Calculated properties

GFN1-xTB (tight binding) predicts that In4SbAs3 (P-43m) (+3% biaxial strain in the (001) plane, other dimensions held) (remark: without LO-TO splitting) has an ω_max(Γ) of 197 cm-1. PET-OMat-S (machine-learned potential) predicts that Sc6Lu2CN (Fm-3m) (remark: without LO-TO splitting) has an ω_max(Γ) of 310 cm-1. EDIP (force field) gives 2H-elemental silicon ((0001) in-plane biaxial strain of +1.5%) (remark: without LO-TO splitting) an ω_max(Γ) of 625 cm-1. Measurements on unstrained Si (4-layer polytype, P63/mmc) find a highest zone-centre phonon of 516 cm⁻¹ (powder, Raman at room temperature). DFT (r2SCAN) predicts that ScAl2N3 (P6_3mc) (shear strain of +1.12% between the [1-100] and [11-20] directions) (remark: without LO-TO splitting) has an ω_max(Γ) of 840 cm-1. EAM (force field) predicts that Fe12Pt3Pd (I4/mmm) (remark: without LO-TO splitting) has an ω_max(Γ) of 265 cm-1. DFT (r2SCAN) predicts that a two-dimensional crystal of hafnium disulphide (HfS2) (remark: without LO-TO splitting) has an ω_max(Γ) of 329 cm-1. SevenNet-l3i5 (machine-learned potential) predicts that ordered Mg0.5Hg0.25Zn0.25O (P4mm) (remark: without LO-TO splitting) has an ω_max(Γ) of 542 cm-1. DFT (PBEsol) predicts that SnGe3 (P-3m1) (+1.6% biaxial strain in the (0001) plane, other dimensions held) (remark: without LO-TO splitting) has an ω_max(Γ) of 261 cm-1. DFT (LDA) predicts that LiYCu4 (F-43m) (remark: without LO-TO splitting) has an ω_max(Γ) of 357 cm-1. PET-OMat-S (machine-learned potential) predicts that ZnGa2As2 (Cmmm) (remark: without LO-TO splitting) has an ω_max(Γ) of 159 cm-1. SevenNet-0 (machine-learned potential) predicts that SnSiO4 (P-3m1) (remark: without LO-TO splitting) has an ω_max(Γ) of 1128 cm-1. DFT (PBEsol) gives SrGaGeH (P3m1) (+1% biaxial strain in the (10-10) plane) (remark: without LO-TO splitting) an ω_max(Γ) of 1084 cm-1. DFT (LDA) gives Sc3LaC (Pm-3m) (remark: without LO-TO splitting) an ω_max(Γ) of 397 cm-1. PET-MAD-S 1.6 (machine-learned potential) gives RbY2CuS4 (Cmcm) (remark: without LO-TO splitting) an ω_max(Γ) of 329 cm-1. DFT (PBE) predicts that gallium(III) antimonide (GaSb) (P4/mmm) (lattice parameters set to AlSb values) (remark: without LO-TO splitting) has an ω_max(Γ) of 113 cm-1. As measured, GaSb (F-43m) has a highest zone-centre phonon of 226 cm⁻¹ (by Raman scattering, on a bulk sample). DFT (PBE) gives hexagonal gallium(III) nitride (remark: without LO-TO splitting) an ω_max(Γ) of 659 cm-1. As measured, GaN (P63mc) has a highest zone-centre phonon of 692 cm⁻¹ (300 K, inelastic x-ray scattering). DFT (PBEsol) predicts that In6PAs2Sb3 (P3m1) (remark: without LO-TO splitting) has an ω_max(Γ) of 296 cm-1. PET-OMat-S (machine-learned potential) gives NaAgClBr (R3m) (remark: without LO-TO splitting) an ω_max(Γ) of 159 cm-1. DFT (PBE) gives ordered CuIn0.5Al0.5O2 (P2/m) (remark: without LO-TO splitting) an ω_max(Γ) of 677 cm-1. Stillinger-Weber (force field) gives ordered Hg0.5Cd0.5Se (P3m1) (remark: without LO-TO splitting) an ω_max(Γ) of 249 cm-1. DFT (PBEsol) gives CaSrSn2O6 (Amm2) (remark: without LO-TO splitting) an ω_max(Γ) of 768 cm-1. SevenNet-0 (machine-learned potential) predicts that Sr6SnPbO2 (Fm-3m) (remark: without LO-TO splitting) has an ω_max(Γ) of 264 cm-1. DFT (PBEsol) gives YPt2InBi (P4/nmm) (remark: without LO-TO splitting) an ω_max(Γ) of 220 cm-1. non-SCC DFTB (tight binding) gives w-boron nitride ((0001) in-plane biaxial strain of +1.5%) (remark: without LO-TO splitting) an ω_max(Γ) of 940 cm-1. As measured, unstrained BN (hexagonal, AA' stacking, P63/mmc) has a highest zone-centre phonon of 1367 cm⁻¹ (infrared spectroscopy). rev-vdW-DF2 gives ordered Sn0.5Ge0.5SSe (P2/m) (remark: without LO-TO splitting) an ω_max(Γ) of 307 cm-1. DFT (PBEsol) gives AlIn3NSb3 (R3m) (remark: without LO-TO splitting) an ω_max(Γ) of 599 cm-1. EAM (force field) predicts that hcp Ni (P63/mmc) (+3% biaxial strain in the (0001) plane) (remark: without LO-TO splitting) has an ω_max(Γ) of 328 cm-1. DFT (r2SCAN) predicts that cubic argentous oxide (Pn-3m) (remark: without LO-TO splitting) has an ω_max(Γ) of 551 cm-1. When Ag2O (Pn-3m) is measured, the highest zone-centre phonon is 540 cm⁻¹ (powder, 300 K, far-infrared absorption). DFT (PBE) predicts that CuPt-ordered In0.5Al0.5P (R3m) ((0001) in-plane biaxial strain of -1.5%) (remark: without LO-TO splitting) has an ω_max(Γ) of 413 cm-1. MACE-MPA-0 (machine-learned potential) gives BaCaHf2O6 (Imm2) (remark: without LO-TO splitting) an ω_max(Γ) of 764 cm-1. PET-MAD-S 1.6 (machine-learned potential) predicts that WO2 (P42/mnm) (on the lattice of SnO2) (remark: without LO-TO splitting) has an ω_max(Γ) of 596 cm-1. PET-MAD-S 1.6 (machine-learned potential) gives In3ScAl2N6 (P31m) (remark: without LO-TO splitting) an ω_max(Γ) of 695 cm-1.